Computed values

GGA-PBE run on ordered Ta0.5Nb0.5Ru [I4/mmm] finished: density of states within about 0.2 eV of the Fermi level = 1.093 states/eV per atom, mean Fermi velocity = 4.076 10⁵ m/s
r²SCAN+D3(BJ) run on Rb4CdAsP [R3m] finished: hole mass (harmonic mean over directions) = 2.029 m_e
GGA-PBEsol run on Sr2HfPbO6 [Fm-3m], at 1.5 GPa finished: volume = 14.2 Å³/atom
PET-OMAD-S (machine-learned potential) run on A15 Nb3Ir, (001) plane strained biaxially by -1.2% finished: energy relative to the unstrained cell = 6.032 meV/atom, mean in-plane stress, positive in tension = -4.931 GPa
rigid-ion Morse (force field) run on BaAl2TiO6 [I-42m] (remark: doubtful: it relaxed to a cell whose proportions differ from the given one's by over 8%) finished: lowest optical phonon at the zone centre (negative if imaginary) = -167.3 cm⁻¹
WC run on TiHfCN [P4/mmm], (100) plane strained biaxially by -0.8% finished: density of states within about 0.2 eV of the Fermi level = 0.305 states/eV per atom, mean Fermi velocity = 6.517 10⁵ m/s
PBE0@PBE run on c-hafnia finished: theoretical smallest direct gap = 6.357 eV; vs experiment: HfO2 (monoclinic, P21/c): smallest direct gap = 5.61 eV (powder, 300 K, diffuse reflectance)
GGA-PBE run on In6PAs3Sb2 [P3m1], (0001) plane strained biaxially by -1.2% finished: volume = 30.5 Å³/atom
r²SCAN run on CaTl3 [Pm-3m] finished: volume = 27.9 Å³/atom; vs experiment: volume = 27.54 Å³/atom (diffraction)
PBE+U run on NiAs3O9 [Cc] finished: volume = 13.9 Å³/atom
PET-OMAD-S+D3(BJ) (machine-learned potential) run on In5P2As2Sb [I-4m2] (remark: without LO-TO splitting) finished: highest zone-center phonon frequency = 314 cm-1
DFT-LDA run on BaAg2SnS4 [I222] finished: theoretical band gap = 0.28 eV; vs experiment: band gap = 1.88 eV (orthorhombic, single crystal)
SevenNet-l3i5+D3(BJ) (machine-learned potential) run on Ga6SeS5 [Cm] finished: lowest optical phonon at the zone centre (negative if imaginary) = 54.96 cm⁻¹
MACE-MPA-0 (machine-learned potential) run on MgIn3 [Pm-3m] finished: shear modulus (Hill average) = 9.09 GPa, Young's modulus (Hill average) = 25.18 GPa, elastic constant C11 = 47.69 GPa, elastic constant C12 = 31.03 GPa, elastic constant C44 = 9.63 GPa, Poisson's ratio (Hill average) = 0.385
PET-MAD-S 1.6 (machine-learned potential) run on HfZrGe4Si2O16 [C2/m], (001) plane strained biaxially by -0.75% finished: volume = 9.7 Å³/atom
optB88-vdW run on SnMgO2 [P4mm] finished: theoretical smallest direct gap = 1.943 eV
GGA-PBEsol run on GaAl2AsSb2 [Imm2], pressure: 6 GPa finished: lowest optical phonon at the zone centre (negative if imaginary) = 47.19 cm⁻¹
GGA-PBE run on BaSrZr2O6 [Amm2], (100) plane strained biaxially by +0.8% finished: longest distance from O to its first shell of neighbours = 2.159 Å, strain normal to the (100) plane = -0.426 %
GGA-PBEsol run on ordered Mg0.625Cd0.375S [P-4] finished: volume = 23.3 Å³/atom
GGA-PBE run on ordered ZnS0.625Se0.375 [P3m1] finished: hole mass (harmonic mean over directions) = 0.397 m_e
PBEsol+D3(BJ) run on InBAs2 [P-4m2], (001) plane strained biaxially by +1.5% finished: volume = 19.8 Å³/atom
GFN1-xTB (tight binding) run on Ga2Al2SbAs3 [Amm2] (remark: without LO-TO splitting) finished: highest zone-center phonon frequency = 350 cm-1
PET-OMat-S (machine-learned potential) run on RuO2 [Pa-3] finished: bulk modulus = 267 GPa; vs experiment: bulk modulus = 399 GPa (cubic Pa-3)
GGA-PBEsol run on nickel(II) oxide (NiO) [R-3m] finished: largest spin moment on one atom = 1.339 μB; vs experiment: ordered moment = 1.8 μB (NaCl type, rhombohedrally distorted, for Ni)